Simulation summary

1. intermetallic Ti$_{5}$MoPt$_{2}$ (I4/mmm): r2SCAN states at Fermi level with spin-orbit coupling 0.62 per eV per atom
2. potassium lead bromide (KPbBr$_{3}$) (Cmcm): r2SCAN+rVV10 electron mass (along a) 0.35 m_e, electron mass (along c) 0.47 m_e, electron mass (along b) 2.4 m_e
3. intermetallic Zr$_{7}$Ir$_{3}$ (P6$_{3}$mc): r2SCAN states at the Fermi level per eV per atom of its element (Zr 4d) 0.89, states at the Fermi level per eV per atom of its element (Ir 5d) 0.24
4. LiNpCl6 (R-3): r2SCAN+rVV10 electron effective mass 13.00 electron masses
5. intermetallic Cu$_{4}$Au$_{4}$Ga (I4/mmm): r2SCAN absorption of a small sphere in water (400 to 700 nm) 27 μm²/μm³, absorption of a small sphere in water (700 to 1350 nm) 1.3 μm²/μm³
6. Pd16B3 (C2/c): r2SCAN states at the Fermi level 0.33 per eV per atom
7. Y3NiAg2In3 (P-62m): r2SCAN permittivity at 633 nm (ε1) -0.46, permittivity at 633 nm (ε2) 19
8. intermetallic Y$_{2}$Fe$_{5}$Al$_{5}$ (Pmmm): r2SCAN magnetic moment 0.00 μB per atom
9. BaSeO$_{4}$ (P2$_{1}$/c): r2SCAN gap slope with pressure 43.3 meV/GPa, calculated gap slope with log volume -2.21 eV, calculated least direct gap slope with log volume -2.74 eV, hydrostatic bulk modulus 51.2 GPa
10. NaYb(BH4)4 (C2/c): r2SCAN hole mass (at 15° from [101]) 11 m_e, hole mass (along b) 16 m_e, hole mass (at 18° from [10−1]) 24 m_e
11. intermetallic AcMgZn$_{2}$In (I$\bar{4}$m2): r2SCAN mean Bader charge (Ac) 1.57 e, mean Bader charge (Mg) 1.37 e, mean Bader charge (Zn) -1.08 e, mean Bader charge (In) -0.79 e
12. cesium nickel palladium fluoride (Cs$_{2}$Ni$_{3}$PdF$_{12}$) (R$\bar{3}$m): r2SCAN+U magnetic moment 0.11 μB per atom
13. UBC (Cmcm): r2SCAN colour CIELAB (L*) 76, colour CIELAB (a*) 1, colour CIELAB (b*) 10, colour CIELAB (C*) 10
14. lead tin sulfide (Pb$_{2}$SnS$_{4}$) (Cmmm): r2SCAN with spin–orbit coupling r2SCAN gap with the coupling 0.11 eV
15. Rb3Mg2PuCl9 (P-3m1): HSE06 calculated band gap 1.41 eV
16. Pd9Ga2Bi (P4/mmm): r2SCAN quadrupole coupling size (Bi) 89.5 MHz, highest NQR line (Bi) 14.9 MHz
17. LiClO$_{4}$·3H$_{2}$O (P6$_{3}$mc): HSE06 calculated band gap 7.75 eV
18. NaEuCoH6 (F-43m): HSE06 calculated least direct gap 1.45 eV
19. hafnium vanadium sulfide (Hf$_{3}$VS$_{8}$) (C2/m): r2SCAN+rVV10 density 5.34 g/cm³
20. layered LiRhO$_{2}$ (R$\bar{3}$m): r2SCAN bulk over shear modulus 2.35, longitudinal sound speed 5.81 km/s, transverse sound speed 3.03 km/s, mean sound speed 3.39 km/s, Debye temperature 478 K, minimum lattice thermal conductivity 1.5 W/(m K)
21. intermetallic Ca$_{4}$IrPd (C2/c): r2SCAN resistivity times mean free path along worst axis 43.7 ×10⁻¹⁶ Ω m²
22. tin sulfide (SnS) (P4/m): r2SCAN+rVV10 shifted to the HSE06 gap refractive index at long wavelengths 2.91, electronic permittivity 8.46, refractive index at 589 nm 3.49, birefringence at long wavelengths 0.173, birefringence at 589 nm 0.461, onset of direct absorption at 1 per μm 1.85 eV; vs measured: SnS (Pnma): electronic permittivity = 14 (single crystal, along c, 300 K, oscillator fit to polarised far-infrared reflectivity); SnS (orthorhombic): refractive index = 3.6 (single crystal, infrared, extrapolated to zero wavelength, excluding lattice and free-carrier parts, infrared reflection)
23. C$_{14}$H$_{16}$O$_{2}$Pd (C222$_{1}$): r2SCAN+rVV10 mean Bader basin volume (Pd) 16.8 Å³, mean Bader basin volume (H) 6.3 Å³, mean Bader basin volume (C) 8.9 Å³, mean Bader basin volume (O) 18.4 Å³
24. intermetallic LaCoGa$_{2}$ (Cmmm): r2SCAN nearest neighbours (Co–Ga) 2.43 Å, nearest neighbours (La–Ga) 3.21 Å